Crystal	Space group	System	Theory	Remark	Result	experimental value
hexagonal PtAu(101̄0)	P6₃/mmc	slab thickness = 7.3 Å	MVS	-	calculated band gap 0.0 eV	bulk Au0.5Pt0.5 (alloy): band gap = 0 eV (metallic, no gap)
rhombohedral Sr₂PtAl	R3m	-	DFT-r2SCAN	-	calculated band gap 0.0 eV	-
LaCo4Al	P-6m2	Sr substituting for La, 1 in 6	HISS	-	electronic density of states near the Fermi level (within about 0.4 eV) 0.387 states/eV per atom; DOS spin polarization near EF -12.26 %; total spin magnetic moment of the cell 40.7 Bohr magnetons; highest spin magnetic moment among all atomic sites 1.956 Bohr magnetons	-
monoclinic Ba₃Ag₂Zn₄(110)	C2/m	slab thickness = 8.6 Å	DFT-PBEsol	-	E_surf 0.7 J/m2	-
rhombohedral Mg₄Ta₃TiN₈	R3̄m	neutral magnesium-site vacancy (V_Mg) (site 1 of 2), simulation box of 32 atoms	SCAN+rVV10	-	electronic density of states near the Fermi level (within about 0.4 eV) 0.231 states/eV per atom	-
tetragonal Zr₂MnIr₂NiAl₂	P4̄m2	molybdenum substitutional on zirconium (Mo_Zr), 1 in every 8 substituted	PET-OMat-S (machine-learned potential)	-	substitutional energy 1.3 eV	-
orthorhombic Pt₆Ni₅P	Immm	-	DFT-PBEsol	-	isotropic aggregate VP 4.626 km s⁻¹; S-wave velocity of the polycrystalline material 2.143 km s⁻¹; Debye temperature from elastic constants 306.2 K	-
Ge2TeSe	P4/mmm	-	vdW-DF3-opt2	-	bulk modulus K 56 GPa	Ge2TeSe (alloy, R3m): bulk modulus = 43 GPa (synchrotron powder XRD in a diamond anvil cell)
PbO	Pnma	sheet, 2 layers	rev-vdW-DF2	-	cleaving energy 0.3 J/m2	-
VNiGa	P-6m2	-	DFT-HSE06	-	calculated band gap 0.0 eV	-
Sr2Bi2O2S3	C2/m	Cl substituting for S (10-fold site), 1 in 9	DFT-r2SCAN	-	calculated max. energy gap near EF 1.790 eV; calculated gap between the highest occupied and lowest unoccupied levels 0.000 eV	-
tetragonal In₃Ga₂P₅(100)	I4̄m2	slab thickness = 8.0 Å	DFT-HSE06	-	calculated band gap 1.9 eV	-
rhombohedral Y₈NSe₃S₃	R3̄m	-	DFT-PBEsol	-	electronic density of states near the Fermi level (within about 0.4 eV) 0.393 states/eV per atom	-
monoclinic Ca₂MnSbO₆	C2/m	neutral oxygen-site vacancy (V_O) (3-fold site), simulation box of 40 atoms	r²SCAN+rVV10	not the ground state	total spin magnetic moment of the cell 16 Bohr magnetons; highest spin magnetic moment among all atomic sites 3.423 Bohr magnetons	-
Ga3PAs2	C2/m	-	DFT-r2SCAN	-	electronic density of states near the Fermi level (within about 0.4 eV) 0.453 states/eV per atom; Voigt–Reuss–Hill shear modulus 32.80 GPa; Hill Young's modulus EH 87.35 GPa; Poisson's ratio (Voigt–Reuss–Hill average) 0.332; isotropic aggregate VP 4.686 km s⁻¹; S-wave velocity of the polycrystalline material 2.351 km s⁻¹	-
tetragonal MgZnGaAl₂	I4mm	indium substitutional on aluminum (In_Al), 1 in every 10 substituted	N12	-	substitutional energy 0.5 eV	-
Ti4MoAl3	Cm	-	DFT-r2SCAN	-	a 9.917 Å; cell length b 9.188 Å; c-axis lattice parameter 2.831 Å	-
HgZn4Se2Te3	R3m	(11-20) surface, 6.3 Å film	DFT-PBEsol	-	E_surf 0.3 J/m2	-
cubic Hg₃Se₂Cl₂	I2₁3	phosphorus substitutional on selenium (P_Se), 1 in every 8 substituted	DFT-PBEsol	-	substitutional energy 1.6 eV	-
tetragonal Ti₅Rh₄Pd	P4/mmm	-	DFT-PBEsol	without LO-TO splitting	maximum zone-center phonon frequency (no LO-TO splitting) 289 cm⁻¹	-
tetragonal Sc₃TaPt₁₂	P4/mmm	-	r²SCAN-L	-	electronic density of states near the Fermi level (within about 0.4 eV) 0.469 states/eV per atom	-
Sr2AgGa3Ge4	P-4m2	neutral Ag-on-Ga antisite (5-fold site), 30-atom cell, from the pure elements	DFT-HSE06	doubtful: it includes the strain energy of another functional's geometry	formation energy 0.0 eV	-
theta-CuGa₂(001)	-	slab thickness = 5.8 Å	DFT-HSE06	-	electronic density of states near the Fermi level (within about 0.2 eV) 0.409 states/eV per atom	-
B2 rhodium aluminide	Pm3̄m	lithium substitutional on aluminum (Li_Al), 1 in every 16 substituted	r²SCAN+rVV10	-	electronic density of states near the Fermi level (within about 0.4 eV) 0.176 states/eV per atom	-
hexagonal CoMoAs₂(101̄0)	P6₃/mmc	slab thickness = 8.9 Å	DFT-PBEsol	-	E_surf 1.8 J/m2	-
orthorhombic magnesium selenide (MgSe)	Pmmn	silver substitutional on magnesium (Ag_Mg) (site 2 of 2), 1 in every 24 substituted	DFT (LDA)	-	total spin magnetic moment of the cell 1 Bohr magnetons; highest spin magnetic moment among all atomic sites 0.214 Bohr magnetons	-
tetragonal CaLaY₂Ru	P4/mmm	neutral calcium-on-lanthanum antisite (Ca_La), simulation box of 30 atoms	r²SCAN+SOC	-	electronic density of states near the Fermi level (within about 0.4 eV) 0.911 states/eV per atom	-
cubic MgAgCuIn	F4̄3m	-	DFT-HSE06	-	calculated band gap 0.0 eV	-
orthorhombic Ge₂STe	Pmc2₁	gallium substitutional on germanium (Ga_Ge) (next to 1 S), 1 in every 16 substituted	DFT-HSE06	doubtful: it includes the strain energy of another functional's geometry	substitutional energy 0.0 eV	-
Ca3La2	R-3m	neutral H interstitial, 35-atom cell	rev-vdW-DF2	-	electronic density of states near the Fermi level (within about 0.4 eV) 1.397 states/eV per atom	-
trigonal TiTa₂WN₄(112̄0)	P3m1	slab thickness = 5.8 Å	DFT-r2SCAN	-	mean nearest-neighbour distance 2.064 Å; height difference between the highest and lowest nuclei in the film 4.244 Å; shortest interatomic distance d_min 1.971 Å	-
monoclinic Ga₂Te₄S	C2/m	-	r²SCAN+D3(BJ)	-	mass per unit volume 5.453 g/cm³; mean nearest-neighbour distance 2.614 Å; a 13.27 Å; cell length b 4.017 Å; c-axis lattice parameter 9.578 Å; β angle of the conventional unit cell 125.5 deg	-